Computed values

With r2SCAN+U+rVV10, we obtain for ilmenite-type MnSnO3 (R-3) a heat of formation of -1.99 eV/atom. With r2SCAN+rVV10, we obtain for RbScCl3 (Imma) a heat of formation of -2.27 eV/atom. Calculations on RhBC4N4 (I-4m2) with DFT-r2SCAN yield a heat of formation of 0.11 eV/atom. Calculations on Ti6Ga2Al (P63/mmc) with DFT-r2SCAN yield a heat of formation of -0.42 eV/atom. Calculations on FePtSn2 (P-3m1) with DFT-PBE yield a total magnetic moment per atom of 0.00 μB per atom. Calculations on K2NaSc3Zr2O10 (Cm) with r2SCAN+rVV10 yield a bulk modulus B of 78 GPa. With DFT-PBE, we obtain for La2Yb3Br12 (P-3) a heat of formation of -1.91 eV/atom. Calculations on InRhO2(OH)2 (R3m) with DFT-r2SCAN yield a D_calc of 5.82 g/cm3 and an atomisation energy per atom of 4.22 eV/atom. With DFT-r2SCAN, we obtain for K5Ag3F12 (P-1) a D_calc of 3.72 g/cm3 and an atomisation energy per atom of 3.36 eV/atom. With DFT-PBE, we obtain for SrLaReC2 (Pnma) a D_calc of 7.29 g/cm3, an energy above the convex hull of competing phases of 60 meV per atom, an atomisation energy per atom of 5.97 eV/atom and a DOS at E_F of 0.59 per eV per atom. Calculations on lanarkite-type Pb2MoO5 with a Pourbaix diagram (r2SCAN, with tabulated energies of ions and oxides) yield a maximum percentage of non-O, non-H atoms lost to dissolution or gas evolution over pH 5 to 9 and potentials of 0.6 to 1 V of 33 %, a volume of O-bearing solid decomposition products relative to the original material where it is least stable (pH 5 to 9, 0.6 to 1 V) of 0.6, a max. ΔG_pbx (pH 5 to 9, 0.6 to 1 V) of 0.06 eV/atom and a base-10 logarithm of the highest molal solubility between pH 5 and 9 and between 0.6 and 1 V of 0.00. Calculations on Na5Cr3O8 (C2) with r2SCAN+U yield a maximum on-site magnetic moment of 2.42 μB, a saturation magnetization of 0.49 T and an E(lowest non-FM order) − E(FM) of 12 meV per magnetic atom.